Simulation summary

Within PET-MAD-S 1.6 (machine-learned potential), In5Sb3Se3 (Pmm2) is found to have an average volume per atom of 34.1 Å3/atom. hexagonal Al3 Au1 Si2 Zr3 (#189) was studied in optB86b-vdW, where its average volume per atom equals 17.3 Å3/atom. tetragonal C1 Ga2 La1 Mo2 (#123) was studied in HSE06, where its average volume per atom equals 17.1 Å3/atom. Within r²SCAN, Sr2SSe (R-3m) is found to have an average volume per atom of 29.2 Å3/atom. tetragonal Cd1 K2 O2 (#139) was studied in MACE-MPA-0 (machine-learned potential), where its average volume per atom equals 22.9 Å3/atom. In experiments on Cd1 K2 O2 (Pbcn), the volume is 19.20 Å³/atom (diffraction). Within HSE06, triclinic ordered Ta5Mo0.5W0.5 (#2) is found to have an average volume per atom of 17.7 Å3/atom. Within HSE06, tetragonal As1 Co5 Mn1 (#123) (remark: doubtful) is found to have an average volume per atom of 13.6 Å3/atom. trigonal Al6 As1 N2 P3 (#156) was studied in revPBE0, where its average volume per atom equals 17.3 Å3/atom. tetragonal Ba1 La1 Mg2 (#123) was studied in LDA, where its average volume per atom equals 32.5 Å3/atom. Within PET-OMAD-S (machine-learned potential), TaZrCN (R3m) is found to have an average volume per atom of 11.4 Å3/atom. Within PET-OMAD-S (machine-learned potential), tetragonal Ag1 Pd1 Zn2 (#123) (remark: doubtful: it relaxed to a cell whose proportions differ from the given one's by over 8%) is found to have an average volume per atom of 14.3 Å3/atom. Within LDA, cubic C1 Ni6 Zn2 (#225) is found to have an average volume per atom of 10.1 Å3/atom. Within LDA, tetragonal In2 S1 Sn1 (#122) ((001) plane strained biaxially by -0.75%) is found to have an average volume per atom of 29.4 Å3/atom. Ta4AlGa (I422) was studied in r²SCAN, where its average volume per atom equals 16.9 Å3/atom. Within MS2, Hf2MoPd (Fm-3m) is found to have an average volume per atom of 17.4 Å3/atom. Within r²SCAN, MgBeSn2P2As2 (P1) is found to have an average volume per atom of 23.5 Å3/atom. Within HISS, cubic C1 Hf3 Ta1 (#221) is found to have an average volume per atom of 18.2 Å3/atom. MgZr3 (P63/mmc) was studied in r2SCAN+SOC, where its average volume per atom equals 22.5 Å3/atom. rhombohedral ordered CdS0.5Se0.5 (#160) was studied in PBEsol, where its average volume per atom equals 26.4 Å3/atom. Ca2HfZrSbP3 (Pm) (at 2 GPa) was studied in r²SCAN, where its average volume per atom equals 22.2 Å3/atom. Within r²SCAN, cubic Al1 Co2 Cr1 (#225) ((001) plane strained biaxially by -1%) is found to have an average volume per atom of 11.3 Å3/atom. Within HSE06, LuTaO4 (I-4m2) is found to have an average volume per atom of 14.3 Å3/atom. In the lab, LuTaO4 (P2/c) shows a volume of 11.92 Å³/atom (diffraction). tetragonal Co8 Pd1 (#139) was studied in r²SCAN, where its average volume per atom equals 11.3 Å3/atom. rhombohedral As1 Bi1 Se3 (#160) (at a pressure of 2 GPa) was studied in HSE06+D3(BJ), where its average volume per atom equals 23.4 Å3/atom. Within PET-OMat-S+D3(BJ) (machine-learned potential), monoclinic Ca1 Fe1 O1 S1 (#4) is found to have an average volume per atom of 18.0 Å3/atom. In experiments on Ca1 Fe1 O1 S1 (P63mc), the volume is 17.29 Å³/atom (293 K, diffraction). orthorhombic Hf1 Pt1 Si1 (#62) was studied in LDA, where its average volume per atom equals 15.5 Å3/atom. When it is measured, the volume is 15.91 Å³/atom (diffraction). cubic Au1 Ge1 Sc1 (#216) (+0.8% strain applied along the [111] axis) was studied in r²SCAN, where its average volume per atom equals 20.3 Å3/atom. Measurements on unstrained Au1 Ge1 Sc1 (P63mc) find a volume of 18.34 Å³/atom (diffraction). Within PBEsol, tetragonal As4 Ge1 Mg2 Pb1 (#82) is found to have an average volume per atom of 26.8 Å3/atom. Within r2SCAN+rVV10, tetragonal Cd1 Fe2 P1 Si1 (#107) is found to have an average volume per atom of 13.4 Å3/atom. ZnCdTe2 (Pmc21) was studied in HSEsol, where its average volume per atom equals 30.8 Å3/atom. InRhTe2 (R-3m) was studied in PBEsol, where its average volume per atom equals 28.8 Å3/atom. Within PBEsol, tetragonal Au1 Ir1 Sc4 (#123) is found to have an average volume per atom of 20.0 Å3/atom.